With PBE+D3(BJ)-ATM, we obtain for trigonal TlGaSSe (P3m1) a volume per atom of 25.8 Å³ per atom.
With GGA-PBE, we obtain for Ge3SiO8 (Pmm2) a volume per atom of 9.3 Å³ per atom.
Calculations on hexagonal Sn₃As₄ (P6₃/m) with PET-OMat-S (machine-learned potential) yield a volume per atom of 33.3 Å³ per atom.
In experiments on AlBO3 (R-3c), the volume is 7.91 Å³/atom (diffraction). Calculations on calcite-type AlBO3 (R-3c) with GGA-PBE yield a volume per atom of 8.2 Å³ per atom.